HSE06+D3 gives perovskite barium zirconium sulfide [#62] a volume of 24.0 Å³ per atom.
DFT (PBE) predicts that lanthanum ferrite perovskite [#62] has a volume of 12.4 Å³ per atom. In experiments on it, the volume is 12.10 Å³/atom (50 K, diffraction).
BLYP gives antifluorite Mg2Sn [Fm-3m] a volume of 27.2 Å³ per atom. As measured, Mg2Sn (Fm-3m) has a volume of 25.80 Å³/atom (diffraction).
HSE06+D3 gives Y5Pb3 [#193] a volume of 27.7 Å³ per atom.